{"formula": "GeSiC2", "sg": "P-6m2", "case": "+0.5% uniaxial strain along [0001]", "xc": "HSE06@PBE", "calculated band gap [eV]": 2.12}
{"formula": "tetragonal Hg2ClI", "sg": "I4mm, #107", "case": "under uniaxial strain of +3% in the [110] direction, other dimensions fixed", "xc": "PBEsol+D3", "calculated band gap [eV]": 1.84}
{"formula": "rhombohedral H2HfWO6", "sg": "R-3, #148", "xc": "HSE06@PBE", "calculated band gap [eV]": 3.76}
{"formula": "monoclinic MgCdZn2O4", "sg": "Cm, #8", "xc": "HSE06@PBE", "calculated band gap [eV]": 2.46}
{"formula": "trigonal InGa3Se3S", "sg": "P3m1, #156", "case": "at a pressure of 3 GPa", "xc": "PBEsol+D3(BJ)", "calculated band gap [eV]": 0.61}
{"formula": "BaCaMg2O4", "sg": "P4/mmm", "xc": "GGA-PBEsol", "calculated band gap [eV]": 0.33}
{"formula": "trigonal HfZr2Si3C6", "sg": "P31m, #157", "case": "at the lattice parameters of HfTi2Si3C6", "xc": "RPBE", "calculated band gap [eV]": 0.84}
{"formula": "monoclinic Sn4S2SeTe", "sg": "Pm, #6", "case": "-1.5% isotropic strain within the (001) plane", "xc": "HSE06@PBE", "calculated band gap [eV]": 0.48}
{"formula": "Bi2TeSe", "sg": "P3m1", "case": "+2.25% biaxial strain in the (0001) plane, other dimensions held", "xc": "r2SCAN+D4", "remark": "doubtful: the gap is so narrow that the bands may be crossed or inverted", "calculated band gap [eV]": 0.11}
{"formula": "cubic lead(II) zirconate", "xc": "HSEsol", "calculated band gap [eV]": 3.37}
{"formula": "trigonal Ta2W2Se5Te3", "sg": "P3m1, #156", "case": "ε_biax = -2.25% in the (0001) plane, all other strains zero", "xc": "r²SCAN", "calculated band gap [eV]": 0.00}
{"formula": "α-trisilicon tetranitride", "sg": "P31c, #159", "xc": "HSE06@PBE", "calculated band gap [eV]": 6.10, "measured": "optical gap 5.6 eV (powder, diffuse reflectance edge)"}
{"formula": "defect chalcopyrite CdGa2Se4", "sg": "I-4", "xc": "HSE06@PBE", "calculated band gap [eV]": 2.28, "measured": "band gap 2.47 eV (powder, 295 K, diffuse reflectance)"}
{"formula": "cubic ZrNbF6", "sg": "Fm-3m, #225", "case": "-0.5% isotropic strain within the (111) plane", "xc": "GGA-PBE", "calculated band gap [eV]": 0.00}
{"formula": "monoclinic digallium trisulfide", "xc": "HSE06@PBE", "calculated band gap [eV]": 2.93, "measured": "optical gap 3.44 eV (α, monoclinic)"}
{"formula": "monoclinic Cs2SnPbCl3Br3", "sg": "Pm, #6", "case": "at a pressure of 4.5 GPa", "xc": "PBE+D3(BJ)", "calculated band gap [eV]": 1.44}
{"formula": "trigonal PbCdS2", "sg": "P3m1, #156", "case": "at a pressure of 2 GPa", "xc": "PBE0@PBE", "calculated band gap [eV]": 2.35}
{"formula": "tetragonal RbLaSn2O6", "sg": "P4/mmm, #123", "case": "-0.75% isotropic strain within the (100) plane", "xc": "GGA-PBEsol", "calculated band gap [eV]": 1.43}
{"formula": "orthorhombic V2ZrSnH2", "sg": "Pmm2, #25", "xc": "r²SCAN", "calculated band gap [eV]": 0.00}
{"formula": "Pt8Ge3Si5", "sg": "Pm", "case": "-0.5% biaxial strain in the (001) plane", "xc": "rSCAN", "calculated band gap [eV]": 0.00}
{"formula": "rhombohedral nickel phosphorus triselenide (NiPSe3)", "sg": "R3, #146", "case": "+1.5% isotropic strain within the (0001) plane", "xc": "HSE", "calculated band gap [eV]": 2.48, "measured": "unstrained NiPSe3 (C2/m): optical gap 1.2 eV"}
{"formula": "tetragonal BaAg2Se2", "sg": "I4/mmm, #139", "case": "+2% isotropic strain within the (001) plane", "xc": "HSE06@PBE", "calculated band gap [eV]": 1.09}
{"formula": "HfSnO4", "sg": "Cmmm", "case": "+3% shear strain between [010] and [001]", "xc": "GW (G0W0 from LDA)", "calculated band gap [eV]": 4.24}
{"formula": "BeO", "sg": "P42/mnm", "case": "+2% biaxial strain in the (001) plane", "xc": "GW (G0W0 from PBE)", "calculated band gap [eV]": 9.65, "measured": "unstrained BeO (wurtzite, P63mc): band gap 10.6 eV"}